rock-salt CsBr was studied in GW (G0W0 from PBE), where its calculated band gap equals 6.80 eV. When CsBr (CsCl type, Pm-3m) is measured, the band gap is 7.3 eV (mostly low-temperature values). Ga₃AlO₆ (Cm) (-3% biaxial strain in the (001) plane) was studied in HSE06@PBE, where its calculated band gap equals 4.70 eV. Measurements on Al0.5Ga1.5O3 (alloy, monoclinic beta, C2/m) find a band gap of 5.15 eV (film, XPS energy loss onset). Within HSE06@PBE, GaP (P6₃mc) (on the lattice of GaAs) is found to have a calculated band gap of 1.66 eV. As measured, GaP (P63mc) has a band gap of 2.19 eV (nanostructure, film, 10 K, photoluminescence excitation). Within DFT (PBE), low quartz (SiO₂) (+0.5% biaxial strain in the (0001) plane) is found to have a calculated band gap of 5.65 eV. Experiment gives unstrained SiO2 (hexagonal, P3121) a band gap of 8.9 eV (direct). cubic perovskite PbTiO₃ was studied in r2SCAN meta-GGA, where its calculated band gap equals 1.94 eV. Co₃Ni₃Cd₂N₂ (Pmmm) (+4.5% uniaxial strain along [100]) was studied in DFT (PBEsol), where its calculated band gap equals 0.00 eV. SrPbSn₂O₆ (P4/mmm) was studied in DFT (PBEsol), where its calculated band gap equals 1.42 eV. PbSi₄C₇ (P6̄) was studied in HSE06@PBE, where its calculated band gap equals 0.75 eV. Within DFT (PBEsol), Fe₂CoNi (P4mm) (+1.5% uniaxial strain along [110]) is found to have a calculated band gap of 0.00 eV. Ba₃HfZr₂O₉ (Cmm2) (on the lattice of Ba3HfTi2O9) was studied in DFT (PBE), where its calculated band gap equals 3.48 eV. A sheet of Al4TeSe2S was studied in PBE0@PBE, where its calculated band gap equals 2.86 eV. ScGa2Y3N6 (C2/m) was studied in PBE0, where its calculated band gap equals 2.73 eV.